With DFT (r2SCAN), we obtain for L12 VPd₃ an incompressibility of 185 GPa. In experiments on VPd3 (I4/mmm), the bulk modulus is 180.3 GPa (ultrasonic sound velocities at 10 MHz).
Calculations on gallium oxide (Ga₂O₃) in P6₁ with DFT (r2SCAN) yield a shear modulus of 33 GPa and a modulus of elasticity of 85 GPa. In the lab, Ga2O3 (C2/m) shows a shear modulus of 79.9 GPa (single crystal, resonant ultrasound spectroscopy) and a Young's modulus of 209.3 GPa (single crystal, resonant ultrasound spectroscopy).